- HgGeSe₂, nanosheet: DFT (LDA) (remark: doubtful) ionization potential 5.66 eV
- Zr5SiSn3 (P63/mcm), on the lattice of Zr5CuSn3: DFT (r2SCAN) density of states within about 0.4 eV of the Fermi level 0.549 states/eV per atom
- wurtzite zinc oxide (#186): GW (G0W0 from PBE) calculated smallest direct gap 1.892 eV [measured: band gap = 3.3 eV (298 K)]
- lead zinc sulfide PbZnS₂ (#166): hybrid DFT (HSE06) calculated smallest direct gap 1.476 eV
- lanthanum yttrium scandium oxide LaYSc₂O₆ (#164), -1% (0001) biaxial strain: LAK calculated band gap 3.77 eV
- ordered Sc₀.₂₅In₀.₅Ga₀.₂₅N (#156), +2.4% (0001) biaxial strain: DFT (PBE) hole mass (harmonic mean over directions) 0.386 m_e, energy relative to the unstrained cell 12.08 meV/atom, mean in-plane stress, positive in tension 5.438 GPa
- calcium osmium sulfide CaOsS₃ (#140): BLYP density of states within about 0.2 eV of the Fermi level 0.739 states/eV per atom
- LaV4Ag3O12 (C2/m): PBE+U net moment 0.01 μB per atom
- Ni (Fm-3m): DFT (PBEsol) bulk modulus 231 GPa [measured: bulk modulus = 188 GPa (fcc, 0 K)]
- Al₄N₃F₃ (#5): DFT (r2SCAN) volume 9.6 Å³ per atom
- ordered Mg₀.₃₇₅Hg₀.₆₂₅Se₀.₂₅Te₀.₇₅ (#160): PET-OMat-S (machine-learned potential) volume 34.3 Å³ per atom
- Sc₂AsPO₈ (#119), -1.5% (001) biaxial strain: DFT (r2SCAN) lattice constant a 6.579 Å, lattice constant c 6.027 Å, density 4.123 g/cm³, mean distance to the nearest neighbour 1.695 Å, shortest distance from Sc to its first shell of neighbours 2.077 Å, longest distance from Sc to its first shell of neighbours 2.354 Å
- ThFe4Al8 (I4/mmm), +0.75% uniaxial strain along [110]: DFT (PBEsol) net moment 0.39 μB per atom
- elpasolite CLYC (#225), +1% [110] uniaxial strain: PET-MAD-S 1.6 (machine-learned potential) volume 29.0 Å³ per atom [measured: unstrained Cs2LiYCl6 (Fm-3m): volume = 28.82 Å³/atom (diffraction)]
- cesium gallium vanadium arsenide Cs₄GaVAs₄ (#23), -3.6% (010) biaxial strain: DFT (LDA) density of states within about 0.2 eV of the Fermi level 0.171 states/eV per atom, largest spin moment on one atom 0.000 μB
- SnGeSSe3, sheet: DFT (r2SCAN) (remark: doubtful) electron affinity 5.53 eV
- molybdenum ditelluride, nanosheet, ε_biax = -3% in plane: DFT (PBE) work function 4.25 eV
- CuAu-I ordered In₀.₅Ga₀.₅As: DFT (PBE) density 5.214 g/cm³, mean distance to the nearest neighbour 2.554 Å, lattice constant a 4.214 Å, lattice constant c 5.996 Å, mean distance from the As site to its 4 nearest neighbours 2.588 Å
- lanthanum iron cobalt oxide La₂FeCoO₆ (#2), +3% [100] uniaxial strain: DFT (PBEsol) net moment 0.50 μB per atom
- ordered NiGe₀.₂₅Si₀.₇₅ (#146), -3% (10-10) biaxial strain: r²SCAN+rVV10 density of states within about 0.2 eV of the Fermi level 0.342 states/eV per atom
- vanadium tungsten oxide VWO₄ (#119): PET-MAD-S 1.6 (machine-learned potential) volume 10.3 Å³ per atom
- niobium zirconium oxide NbZr₂O₆ (#164): DFT (PBE) energy of formation -3.02 eV per atom
- ordered Ga₀.₅Al₁.₅O₃ (#146): PBE0 calculated band gap 7.45 eV [measured: Ga0.5Al1.5O3 (alloy, R-3c): band gap = 7.88 eV (film, XPS energy-loss onset)]
- Au₃In₄Sn₂ intermetallic (#164), +0.75% [0001] uniaxial strain: r²SCAN+SOC density of states within about 0.2 eV of the Fermi level 0.316 states/eV per atom
- gamma-gallium selenide: r²SCAN+D3(BJ) volume 24.5 Å³ per atom [measured: GaSe (P63/mmc): volume = 24.24 Å³/atom (diffraction)]
- ordered BaZr₀.₅Ti₀.₅O₃ (#123), -1% [110] uniaxial strain: DFT (LDA) mean transverse strain 0.257 %
- Sn2SSe3 (P3m1), -0.75% biaxial strain in the (0001) plane: mBJ calculated smallest direct gap 1.417 eV
- Mn₂AlGa₂ intermetallic (#65): MACE-MPA-0 (machine-learned potential) bulk modulus 101 GPa
- cubic strontium stannate, +2% [111] uniaxial strain: PBE0@PBE calculated band gap 3.20 eV [measured: unstrained SrSnO3 (perovskite, Pnma): optical gap = 4.06 eV]
- indium scandium selenide InScSe₃ (#167): SevenNet-l3i5 (machine-learned potential) (remark: without LO-TO splitting) top optical phonon 225 cm⁻¹
- hunchunite (Au₂Pb): DFT (PBEsol) (remark: doubtful: differences from other cells or methods may come from unequal k-meshes, smearings or other settings) shear modulus (Hill average) 23.88 GPa, Young's modulus (Hill average) 66.62 GPa, elastic constant C11 131.4 GPa, elastic constant C12 92.86 GPa, elastic constant C44 27.56 GPa
- ordered W₀.₅Mo₀.₅SSe (#187), +1.5% strain along [1-100], no Poisson relaxation: r²SCAN+D3(BJ)-ATM hole mass (harmonic mean over directions) 0.756 m_e, energy relative to the unstrained cell 2.864 meV/atom, uniaxial stress, positive in tension 3.096 GPa